DFT results

Cs2SnBrI3 (100) surface in #71, 8.6 Å film
functional: HSE
calculated smallest direct gap: 1.883 eV

KLiCu2Cl4 in #23
functional: HISS
calculated smallest direct gap: 5.308 eV

Sr3SeTe2 (001) surface in #71, 13.8 Å film
functional: HSEsol
calculated smallest direct gap: 2.281 eV

tetragonal potassium borohydride (001) surface, 13.0 Å film
functional: TASK
remark: doubtful
calculated smallest direct gap: 7.187 eV

Ag2HgI4 (silver tetraiodomercurate) in #121, (101) surface plane, 11.3 Å film
functional: GGA-PBEsol
calculated smallest direct gap: 1.552 eV
observed: Ag2HgI4 (I-4): band gap 2.45 eV (nanostructure, diffuse reflectance)

BaAu2GeTe4 (010) surface in #23, 11.9 Å film
functional: PBEsol+D3(BJ)
calculated smallest direct gap: 0.881 eV

TaRhCuGa in #216
functional: HSE
calculated smallest direct gap: 1.475 eV

BaCdBiF in P4/nmm, (100) surface, 4.6 Å film
functional: HISS+SOC
calculated smallest direct gap: 0.775 eV

Li2NbO3 in #12
functional: GGA-PBEsol
calculated smallest direct gap: 0.850 eV

ZnAlAsS (11-20) surface in #160, 7.8 Å film
functional: N12
calculated smallest direct gap: 2.229 eV

LaNiBi in F-43m, (110) surface, 9.4 Å film
functional: HSE
calculated smallest direct gap: 0.766 eV

BaMgBiH (100) surface in #129, 7.1 Å film
functional: HSE
calculated smallest direct gap: 1.342 eV

HfO2 (hafnium oxide) in #137, (101) surface plane, 11.7 Å film
functional: HISS+SOC
calculated smallest direct gap: 6.881 eV
observed: bulk HfO2 (monoclinic, P21/c): smallest direct gap 5.61 eV (powder, 300 K, diffuse reflectance)

Ba2MgF6 (10-10) surface in #164, 19.9 Å film
functional: HSE
calculated smallest direct gap: 6.796 eV

Cd4SSe2Te in I-42m, (100) surface, 12.2 Å film
functional: HSE
remark: doubtful: the cell's symmetry or starting geometry may have kept it from a lower structure
calculated smallest direct gap: 1.157 eV

Zn2SnSiAs4 in I-42m, (100) surface, 5.7 Å film
functional: HISS
calculated smallest direct gap: 1.014 eV

ScInS3 in #36
functional: DFT-LDA
calculated smallest direct gap: 1.629 eV

La3AgO6 in #10
functional: HSEsol
calculated smallest direct gap: 2.655 eV
hole mass (harmonic mean over directions): 2.636 m_e

Ga6PAs5 (100) surface in #5, 17.9 Å film
functional: HSE
calculated smallest direct gap: 1.522 eV

Fr2Tl3I5 in #12
functional: HSEsol
calculated smallest direct gap: 3.564 eV

LiMgCl2Br (001) surface in #11, 9.0 Å film
functional: HSE
calculated smallest direct gap: 5.868 eV

β-NaFeO2-type magnesium tin nitride (100) surface, 8.9 Å film
functional: HSE
calculated smallest direct gap: 1.343 eV
observed: bulk MgSnN2 (alloy, Fm-3m): band gap 2.3 eV

Ba3NF3 (010) surface in #11, 10.0 Å film
functional: HISS
calculated smallest direct gap: 1.855 eV

L-Mg2NF (110) surface, 7.4 Å film
functional: GGA-PBEsol
calculated smallest direct gap: 0.577 eV